Calculated properties

Q: What does r2SCAN give for hexagonal Zr2MoAl3 in #194?
A: The mass per unit volume is 5.54 g/cm3, the formation energy with respect to competing phases is 43 meV per atom, the cohesive energy E_c is 5.09 eV per atom and the density of states at the Fermi energy is 0.43 per eV per atom.

Q: What does PBE give for monoclinic Pt5P2 in #15?
A: The bulk modulus B is 114 GPa.

Q: What does PBE give for trigonal KCa2IO6 in #162?
A: The volume is 20.2 Å³ per atom.

Q: What does r2SCAN give for orthorhombic ScHfGe4 in #38?
A: The volume is 18.0 Å³ per atom.

Task: estimate the HSE06 result for tetragonal LiCa2AuO4 in #123.
Answer: calculated electronic band gap 3.23 eV

In experiments on AlPO4 (P3121), the volume is 12.86 Å³/atom (diffraction).
Task: estimate the PBE result for high-cristobalite AlPO4.
Answer: volume 18.0 Å³ per atom

Q: What does r2SCAN give for NaMg2AlS4 in I-42m?
A: The ΔH_f is -1.52 eV per atom.

Q: What does r2SCAN+rVV10 give for monoclinic AuSbTe in #15?
A: The bulk modulus B is 38 GPa.